DFT results

When NaCl (Fm-3m) is measured, the static permittivity is 6.12 (298 K, DC). With RPBE, we obtain for rock-salt NaCl (Fm3̄m, No. 225) a static dielectric constant of 7.7.

Measurements on Ta (Im-3m) find a volume of 18.06 Å³/atom (diffraction). With optB88-vdW, we obtain for Ta (Im3̄m, No. 229) an atomic volume of 18.1 A^3/atom.

As measured, CsI (Pm-3m) has a refractive index of 1.79 (emission peak 550 nm). Calculations on CsCl-type CsI with HSEsol (remark: of the electrons alone, at long wavelengths) yield an optical refractive index of 1.79 and a birefringence magnitude of 0.000.

In the lab, ZnTe (F-43m) shows a formation enthalpy of -119.3 kJ/mol, or -0.6182 eV/atom (298 K). Calculations on zinc-blende ZnTe with vdW-DF3-opt2 yield a formation energy from the elements of -0.42 eV atom⁻¹.